Calculated properties

silver titanium oxide (Ag2TiO3) (#15) by DFT-r2SCAN → formation energy per atom -1.73 eV per atom
SbAsSe3 (#14) by r2SCAN+rVV10 → total magnetic moment per atom 0.00 μ_B/atom
Tl2Pb2Te3 (C2/c), (100) surface by r2SCAN+rVV10 → surface formation energy 0.33 J/m2
Ag3PS4 (#31) by DFT-HSE06 → calculated E_g^dir 2.21 eV, density ρ 4.56 g/cc, energy relative to competing phases -30 meV/atom; vs experiment: band gap = 2.43 eV (powder, diffuse reflectance)
intermetallic LaPd2Al2(112) slab (#129) by DFT-r2SCAN → work function Φ 3.66 eV
Ag2GeTe2Se (#36) by DFT-HSE06 → calculated E_g^dir 0.71 eV
SrMg6Zn2 (P4/mmm) by r2SCAN+rVV10 → cell volume per atom 23.2 Å³ per atom
tungsten aluminum germanide (W2Al3Ge) (#5) by DFT-r2SCAN → formation energy per atom -0.08 eV per atom
copper magnesium tin telluride (Cu2MgSnTe4) (#121), temperature: 300 by Boltzmann equation in PET-MAD, on a structure that the potential relaxed and DFT didn't → mean lattice thermal conductivity κ_L at 300 K (BTE, machine learning potential) 7.04 W/mK, phonon thermal conductivity in the direction of highest conductivity at 300 K from Boltzmann transport calculations with an ML potential 7.46 W/mK, LTC in the most thermally resistive direction at 300 K from the phonon Boltzmann equation with MLIP force constants 6.20 W/mK, ratio of κ_L along the most conductive direction to that along the least conductive at 300 K (Boltzmann transport, ML interatomic potential) 1.20, MLIP-BTE average κ_lat at 300 K with no isotope scattering 7.19 W/mK, mean relative phonon linewidth at 300 K (BTE, machine-learning potential) 1.26 %
intermetallic Ta2VIr (#225) by DFT-r2SCAN → density ρ 16.02 g/cc, energy relative to competing phases 114 meV/atom, cohesion energy 7.36 eV per atom, total density of states (TDOS) at E_F 0.28 per eV per atom
intermetallic BaAg2(0001) slab (#191) by DFT-r2SCAN → surface formation energy 0.69 J/m2
KNaPrNbO5 (P4/nmm), interstitial Nb by the study of a defect in HSE06 (on r2SCAN's structures) (remark: 4f levels left out) → donor ionisation energy E_C − E_D calculated with HSE06 0.35 eV, HSE06 defect acceptor level above the VBM 4.64 eV, deepest defect energy level above the VBM or below the CBM, whichever is closer (DFT-HSE06) 2.11 eV
CuPdAsSe2 (P21/c) by r2SCANh → calculated E_g^dir 0.18 eV, density ρ 6.12 g/cc, energy relative to competing phases 119 meV/atom
Li4Co3MnP4O16 (#6) by r2SCAN+U → calculated electronic band gap 2.92 eV
lead zirconium oxide (PbZrO4) (#65) by r2SCAN+rVV10 → cell volume per atom 13.4 Å³ per atom
vanadium tungsten oxide (V2WO6) (#136) by DFT-r2SCAN → elongation of the equilibrium crystal shape 1.52, flatness of the crystal's equilibrium form 1, percentage of total facet area from the dominant form in the equilibrium morphology 61 %, area-weighted mean surface energy from the Wulff construction 1.047 J/m2, energy of formation for a particle 5 nanometres in size -2.446 eV per atom
erbium uranium nitride (ErUN2) (#123) by DFT-r2SCAN → cell volume per atom 14.3 Å³ per atom
MgMo2O7 (P21/c) by DFT-r2SCAN → cell volume per atom 15.8 Å³ per atom; vs experiment: volume = 15.68 Å³/atom (diffraction)
Hf5NiSn3 (P63/mcm), (11-20) surface, no spin by DFT-PBEsol → work function Φ 4.22 eV
ordered Hf2In2.5Al0.5 (#12), spin-unpolarized by r2SCAN+rVV10 → cell volume per atom 21.4 Å³ per atom
zirconium beryllium arsenide (Zr2BeAs) (#11) by RPBE (remark: −2.86 eV and −2.84 eV on other faces) → adsorption energy of atomic oxygen at the GGA-RPBE level -3.399 eV
intermetallic TiAuAl (#194) by r2SCAN+rVV10 → formation energy per atom -0.55 eV per atom
orthorhombic perovskite HfCaS3, neutral sulfur vacancy, under sulfur-rich conditions by DFT-r2SCAN → formation enthalpy 4.44 eV
scandium tungsten molybdenum oxide (Sc7WMo12O48) (#1) by DFT-HSE06 → calculated electronic band gap 1.44 eV